DFT results

K2SbAs3Te2 (space group P21/m) was studied in HSE06, where its calculated minimum direct energy gap equals 1.54 eV and its calculated band gap with SOC equals 1.49 eV.
Within HSE06, LuGaO3 (lutetium gallium oxide) (space group R-3) is found to have a calculated minimum direct energy gap of 5.78 eV.
Within r2SCAN+U, CsFe3O6 (cesium iron oxide) (space group P312) is found to have a calculated minimum direct energy gap of 1.21 eV.
Within HSEsol, LiBiSe2 (lithium bismuth selenide) (space group R-3m) is found to have a calculated minimum direct energy gap of 1.47 eV, a calculated band gap with SOC of 0.74 eV, a mass per unit volume of 6.66 g/cm^3 and an energy above the convex hull of competing phases of -22 meV/atom.
Rb2PbO3 (rubidium lead oxide) (space group Cmc21) was studied in HSE06, where its calculated minimum direct energy gap equals 2.77 eV, its mass per unit volume equals 5.74 g/cm^3 and its energy above the convex hull of competing phases equals -45 meV/atom. When Rb2PbO3 (Pnma) is measured, the density is 5.69 g/cm³ (directly measured, not X-ray density).
Within HSE06, LaB3O6 (space group C2) is found to have a calculated minimum direct energy gap of 7.11 eV, a mass per unit volume of 3.94 g/cm^3 and an energy above the convex hull of competing phases of 40 meV/atom. In experiments on LaB3O6 (C2/c), the density is 4.2 g/cm³ (single crystal, X-ray density, X-ray diffraction).
SnCs2I2Cl2 (space group Fmm2) was studied in HSEsol, where its calculated minimum direct energy gap equals 2.07 eV, its calculated band gap with SOC equals 1.93 eV, its mass per unit volume equals 4.05 g/cm^3 and its energy above the convex hull of competing phases equals -6 meV/atom. As measured, SnCs2I2Cl2 (I4/mmm) has a band gap of 2.62 eV and an optical gap of 2.62 eV (powder, diffuse reflectance).
CuBiOS (space group P4/nmm) was studied in HSE06, where its calculated minimum direct energy gap equals 1.63 eV. In the lab, CuBiOS (P4/nmm) shows a band gap of 1.07 eV (powder, infrared diffuse reflectance).
Within HSE06, IrAsSe (space group P213) is found to have a calculated minimum direct energy gap of 2.53 eV.
Within HSE06, ReCl4 (rhenium chloride) (space group Cmce) is found to have a calculated minimum direct energy gap of 1.81 eV.
Within PBE, BSO4F (space group Cc) is found to have a calculated minimum direct energy gap of 6.14 eV.
Na2CuNiO4 (sodium copper nickel oxide) (space group C2/m) was studied in r2SCAN+U, where its calculated minimum direct energy gap equals 1.17 eV.